Computed values

1. Hg<sub>4</sub>SSe<sub>2</sub>Te (space group R3m, #160), +1.5% biaxial strain parallel to (10-10): r2SCAN V/N 30.6 Å3/atom
2. Be<sub>2</sub>Zn<sub>3</sub>Se<sub>3</sub>Te<sub>2</sub> (space group R3m, #160): r2SCAN V/N 22.7 Å3/atom
3. K2TeI6 (space group I4/m): HSE06 V/N 44.1 Å3/atom
4. WGe2 (space group I4/mmm): WC V/N 15.0 Å3/atom
5. PtPdLiGa (space group P4mm, #99): HSEsol V/N 13.3 Å3/atom
6. Sr<sub>3</sub>Ir<sub>7</sub>Cu<sub>2</sub> (space group R-3m, #166), under 2.5 GPa pressure: HSE12s V/N 17.5 Å3/atom
7. Mg<sub>2</sub>Cd<sub>3</sub>S<sub>4</sub>Te (space group R3m, #160): PET-OMat-S (machine-learned potential) V/N 27.0 Å3/atom
8. AgAl<sub>2</sub>Te<sub>4</sub> (space group P-42m, #111): r2SCAN V/N 32.0 Å3/atom
9. ordered W<sub>0.25</sub>Mo<sub>0.75</sub>N (space group C2/m, #12), -1% [001] uniaxial strain: r2SCAN V/N 10.0 Å3/atom
10. Mg<sub>2</sub>GeSn<sub>3</sub>O<sub>6</sub> (space group Cm, #8): r2SCAN V/N 17.2 Å3/atom
11. Ag<sub>2</sub>MnSiSe<sub>4</sub> (space group I-4, #82): PBEsol V/N 23.8 Å3/atom
12. ZrTiVN3 (space group P3m1), +2.4% biaxial strain in the (0001) plane: PET-OMat-S (machine-learned potential) V/N 10.5 Å3/atom
13. Cr<sub>3</sub>Ir<sub>7</sub> (space group C2/m, #12): PBEsol V/N 13.3 Å3/atom
14. Mo<sub>3</sub>Te<sub>4</sub> (space group R-3, #148), -1.6% biaxial strain parallel to (11-20): PBEsol V/N 24.4 Å3/atom; vs observed: unstrained Mo3Te4 (R-3): volume = 24.94 Å³/atom (293 K, diffraction)
15. TlInF<sub>6</sub> (space group R-3, #148): r2SCAN V/N 15.0 Å3/atom
16. TaMn4PtC2 (space group Immm): PBEsol V/N 10.5 Å3/atom